First-principles data

| crystal | symmetry | system | expt. | method | remark | result |
|---|---|---|---|---|---|---|
| B4PAs2Sb | R3m | +0.5% (11-20) biaxial strain | - | GGA-PBEsol | without LO-TO splitting | top optical phonon 771 cm-1 |
| KErTe2 | R-3m | - | volume = 34.06 Å³/atom (diffraction) | HISS | - | volume 35.3 Å³/atom |
| Sc2SiGeO7 | Cm | - | - | MACE-MPA-0 (machine-learned potential) | - | elastic Debye temperature 580.3 K |
| Pb2BiInS5 | Cmc2_1 | - | - | HSE | - | lowest optical phonon at the zone centre (negative if imaginary) 16.39 cm⁻¹ |
| Ge2BiSbSe6 | R3 | - | - | r2SCAN+D3(BJ) | - | energy of formation -0.33 eV/atom |
| Pb4Sn2SeTe5 | P3m1 | - | - | r²SCAN | doubtful | mean electron mass 0.17 m_e |
| BaYSb | P4/nmm | - | - | r²SCAN | - | elastic constant C33 32.27 GPa; elastic constant C44 11.93 GPa; Poisson's ratio (Hill average) 0.233; longitudinal speed of sound in a polycrystal 3.153 km/s; transverse speed of sound in a polycrystal 1.861 km/s; elastic Debye temperature 184.9 K |
| Ba2LaTaO6 | R-3 | +1.2% (10-10) biaxial strain | - | GGA-PBEsol | - | volume 16.0 Å³/atom |
| Sc2GeSb2Te7 | P-3m1 | ε_biax = +2% in the (0001) plane, all other strains zero | - | DFT-LDA | - | energy relative to the unstrained cell 6.624 meV/atom; mean in-plane stress, positive in tension 1.821 GPa |
| Pd2AuZn3 | P4/mmm | +1.5% (001) biaxial strain | - | optB86b-vdW | - | volume 14.7 Å³/atom |
| MgCd2ZnO4 | R3m | +5.4% [0001]/[11-20] shear strain | - | sX-LDA | - | calculated band gap 1.36 eV |
| Ag2B2STe2Se | C2 | - | - | r²SCAN | - | volume 20.7 Å³/atom |
| KCuTe | P6_3/mmc | - | volume = 28.57 Å³/atom (diffraction) | GGA-PBEsol | - | volume 28.0 Å³/atom |
| InAl5Sb6 | C222 | - | - | r²SCAN | - | shear modulus (Hill average) 30.45 GPa; Young's modulus (Hill average) 76.85 GPa; Poisson's ratio (Hill average) 0.262; Vickers hardness (empirical estimate) 4.598 GPa; longitudinal speed of sound in a polycrystal 4.599 km/s |
| CoSnCl5F | P1 | at 2 GPa | - | GGA-PBEsol | doubtful: the gap is so narrow that the bands may be crossed or inverted | calculated band gap 0.11 eV |
| TaNb4 | R-3m | using the TaMo4 cell parameters | - | r²SCAN | without LO-TO splitting | top optical phonon 236 cm-1 |
| HfPd2O6 | P-31m | - | - | vdW-DF-cx | - | energy of formation -1.51 eV/atom |
| Mo2W5 | R-3m | - | - | r²SCAN | - | lowest optical phonon at the zone centre (negative if imaginary) 144.8 cm⁻¹ |
| TiSnTaS6 | P3m1 | - | - | r2SCAN+D3(BJ) | - | density of states within about 0.2 eV of the Fermi level 0.305 states/eV per atom; shear modulus (Hill average) 28.16 GPa; Young's modulus (Hill average) 69.22 GPa; elastic constant C11 156.2 GPa; elastic constant C12 37.38 GPa; elastic constant C13 10.71 GPa |
| Ti3N | R-3c | - | - | HSE | - | density of states within about 0.2 eV of the Fermi level 0.513 states/eV per atom; shear modulus (Hill average) 97.00 GPa; Young's modulus (Hill average) 246.2 GPa; elastic constant C11 309.5 GPa; elastic constant C12 112.0 GPa; elastic constant C13 107.4 GPa |
| HgZn3OTe3 | R3m | - | - | r²SCAN | - | density 6.414 g/cm³; mean distance to the nearest neighbour 2.426 Å; lattice constant a 4.186 Å; lattice constant c 40.71 Å; mean distance from the O site to its 4 nearest neighbours 2.309 Å |
| RbMgSbI6 | P312 | - | - | GGA-PBEsol | - | bulk modulus 10 GPa |
| NaPt2Se3 | R-3m | - | - | vdW-DF2 | - | volume 25.3 Å³/atom |
| Y2N | P-3m1 | - | - | r²SCAN | - | energy of formation -1.20 eV/atom |
| Nb4Ge3Sn | Pm | - | - | PET-OMAD-S (machine-learned potential) | - | lowest optical phonon at the zone centre (negative if imaginary) -95.35 cm⁻¹ |
| MgLaGa2 | P4/mmm | - | - | optB88-vdW | without LO-TO splitting | top optical phonon 223 cm-1 |
| Tl2HSI | P4mm | - | - | RPA@r2SCAN | - | energy of formation -0.53 eV/atom |
| GaAl3N4 | P-43m | -1.5% (111) biaxial strain | Al0.75Ga0.25N (alloy, wurtzite, P63mc): band gap = 5.25 eV (film, 300 K, deep-UV photoluminescence) | r2SCAN-L | - | calculated smallest direct gap 3.700 eV |
| GeSi4 | C2/m | - | - | GGA-PBEsol | - | energy of formation 0.01 eV/atom |
| BaSrLaRuO6 | R3 | +1.5% uniaxial strain along [11-20] | - | HSE | not the ground state | volume 15.2 Å³/atom |
| Sr4MgO5 | I4/mmm | - | - | HSE | - | calculated smallest direct gap 4.637 eV |
| Ir7Sn | Fm-3m | - | - | GGA-PBEsol | - | lowest optical phonon at the zone centre (negative if imaginary) 90.21 cm⁻¹; electron-phonon coupling constant λ 0.373; electrons' mean free path at 300 K 7.431 nm |